First-principles data

formula & space group & case & functional & remark & result & observed \\
\hline
Cu$_{3}$Al$_{4}$ & #12 & - & r²SCAN & - & formation energy -0.11 eV/atom & - \\
ScIr3 & - & (111) film, about 9 Å thick, with Ti for the outermost Sc & GGA-PBE & - & calculated band gap 0.00 eV & - \\
θ-Al2Cu & I4/mcm & (101) surface, 9.4 Å film & WC & doubtful: it includes the strain energy of another functional's geometry & surface energy 1.29 J/m2 & - \\
In4As3Sb & P3m1 & (11-20) surface, 11.1 Å film & GGA-PBE & - & ionization potential 4.82 eV & - \\
beta-Ag2Te & P21/c & (001) surface, 15.2 Å film & HSE & - & ionization potential 4.51 eV & - \\
InScAl$_{2}$O$_{6}$ & #8 & - & HSE & - & calculated band gap 4.37 eV & - \\
Li$_{9}$Al$_{4}$ (100) & #2 & 4.3 Å film & GGA-PBE & - & work function 2.96 eV & - \\
Au$_{3}$Bi (100) & #59 & 9.3 Å film & PBE+D4 & - & work function 4.62 eV & - \\
PbS & - & (001) film, about 15 Å thick & LDA & - & lattice constant a 4.138 Å; mean distance to the nearest neighbour 2.794 Å; height between the outermost atoms 11.48 Å & - \\
ScNbB$_{2}$ (100) & #31 & 6.3 Å film & MACE-MPA-0 (machine-learned potential) & - & surface energy 2.34 J/m2 & - \\
TiZrC$_{2}$ & #123 & - & r2SCAN+D3(BJ)-ATM & - & formation energy -0.97 eV/atom & - \\
HfMoN2 & P-6m2 & (11-20) surface, 7.2 Å film & GGA-PBE & - & work function 3.08 eV & - \\
SrRuO$_{3}$ (monostrontium ruthenate) & #74 & K$_\text{Sr}$ defect, 1 in 6 & r²SCAN & doubtful: it includes the strain energy of another functional's geometry & substitution energy 3.08 eV & - \\
wurtzite aluminium arsenide (10$\bar{1}$0) & #186 & 10.4 Å film & PET-OMat-S (machine-learned potential) & - & surface energy 0.63 J/m2 & - \\
B2 MgSc (110) & #221 & 10.1 Å film & r²SCAN & - & density of states within about 0.2 eV of the Fermi level 1.394 states/eV per atom & - \\
MnFe$_{2}$Pt$_{4}$Ni$_{5}$ & #99 & - & PET-OMat-S (machine-learned potential) & - & bulk modulus 182 GPa & - \\
HfZrTiN$_{3}$ & #44 & - & PET-MAD-S 1.6 (machine-learned potential) & without LO-TO splitting & highest zone-center phonon 548 cm-1 & - \\
PbSn$_{3}$O$_{8}$ & #65 & - & HSE06@PBE & - & calculated band gap 1.89 eV & - \\
Li$_{2}$ZnGeO$_{4}$ (lithium zinc orthogermanate) & #12 & (010) slab, 4.4 Å film & HSE06@PBE & - & calculated band gap 3.38 eV & - \\
V$_{2}$CSi (11$\bar{2}$0) & #166 & 4.3 Å film & GGA-PBE & - & density of states within about 0.2 eV of the Fermi level 0.561 states/eV per atom & - \\
Si$_{2}$CGe & #156 & V$_\text{Si}^{×}$ defect (4-fold site), 36-atom cell & revTPSS & - & density of states within about 0.4 eV of the Fermi level 0.163 states/eV per atom & - \\
1T-HfS2 & P-3m1 & sheet, 3 layers & optB86b-vdW & - & calculated band gap 1.19 eV & bulk HfS2 (P-3m1): band gap 2.06 eV (20 K, transmittance and thermoreflectance) \\
ordered MoS$_{0.25}$Se$_{0.25}$Te$_{1.5}$ & Pm, #6 & sheet, N = 2 layers & LDA & doubtful & work function 4.91 eV & - \\
MnP-type platinum monosilicide (010) & - & 5.4 Å film & GGA-PBEsol & doubtful & density of states at the Fermi level 0.358 states/eV per atom & - \\